Crystal; Symmetry; System; Theory; Remark; Result; observed
K₂AuCuTe₂; C2/m, #12; -; TASK; -; average electron effective mass 0.47 m_0; -
MoRh₂Si; P4/mmm, #123; -; r2SCAN+SOC; -; atomic volume 13.5 Å³ per atom; -
CuTiF₆; Fm3̄m, #225; -; DFT-PBEsol; without LO-TO splitting; highest-frequency Γ mode without LO–TO splitting 655 cm⁻¹; -
HfSiO₄; F4̄3m, #216; -; DFT-HSE06; -; formation energy from the elements -3.24 eV/atom; HfSiO4 (I41/amd): formation enthalpy -2050 kJ/mol (powder, 298 K, drop solution calorimetry)
Rb₂PdO₂; Immm, #71; -; r2SCANh; -; calculated band gap 2.47 eV; -
LiGaSi; P6₃/mmc, #194; -; DFT-PBEsol; -; "Hill-averaged shear modulus GH 33.73 GPa; E_Hill 81.56 GPa; elastic tensor component C11 186.8 GPa; elastic tensor component C12 60.11 GPa; elastic tensor component C13 7.45 GPa; elastic tensor component C33 37.11 GPa"; -
TaC; P6̄2m, #189; -; DFT-HSE06; -; atomic volume 12.0 Å³ per atom; TaC (Fm-3m): volume 11.04 Å³/atom (diffraction)
In₂HfN₃; P3̄m1, #164; -; DFT-HSE06; without LO-TO splitting; highest-frequency Γ mode without LO–TO splitting 503 cm⁻¹; -
Au₂BrI; P4̄2₁m, #113; -1% uniaxial strain parallel to [110]; rVV10; -; atomic volume 30.4 Å³ per atom; -
TiSSe; Pnma, #62; -; PET-OMAD-S (machine-learned potential); without LO-TO splitting; highest-frequency Γ mode without LO–TO splitting 375 cm⁻¹; -
KRb₃Cl₄F₄; Amm2, #38; +5.4% shear, axes [001] and [100]; M08-HX; -; calculated minimum direct band gap 7.862 eV; -
LiSc₂TaO₆; R3, #146; +2.25% equibiaxial strain in (0001); QSGW; -; calculated minimum direct band gap 7.504 eV; -
BaCdPt₂Al; I4̄m2, #119; with the lattice vectors of BaCdPt₂In; SevenNet-l3i5 (machine-learned potential); without LO-TO splitting; highest-frequency Γ mode without LO–TO splitting 195 cm⁻¹; -
BaSnTe2; R-3m; -; evGW0@r2SCAN; -; calculated minimum direct band gap 1.864 eV; -
ZnN; F4̄3m, #216; -; SCAN; -; "electronic DOS in a window of about ±0.2 eV centered on the Fermi energy 0.745 states/eV per atom; average Fermi velocity 4.698 10⁵ m/s"; -
Na₂ZnO₂; I4/mmm, #139; -; DFT-r2SCAN; -; atomic volume 14.1 Å³ per atom; -
TiTa₂C₂; Immm, #71; -; DFT-HSE06; -; atomic volume 12.6 Å³ per atom; -
Lu₃AuO₆; P1̄, #2; -; WC; -; average electron effective mass 1.51 m_0; -
BaSrLaNbO6; Cm; -; HISS; -; maximum phonon frequency at Γ (simulation cell) 800.0 cm⁻¹; -
WAl₂; Cmcm, #63; at a pressure of 6 GPa; DFT-HSE06; -; electronic DOS in a window of about ±0.2 eV centered on the Fermi energy 0.161 states/eV per atom; -
AgAlTe₂; I4̄2d, #122; -1.6% uniaxial strain parallel to [110]; DFT-PBEsol; -; lowest optical phonon frequency at Γ (imaginary shown as negative) 31.45 cm⁻¹; -
RbLiO; F4̄3m, #216; -; DFT-PBEsol; doubtful; hole effective mass (harmonic mean over directions) 2.814 m_0; -
BaPtZn3; I4mm; -; DFT-HSE06; -; calculated band gap 0.00 eV; -
In₅As₄Sb; I4̄m2, #119; +2.4% uniaxial strain parallel to [001]; HISS+SOC; -; calculated band gap 0.30 eV; -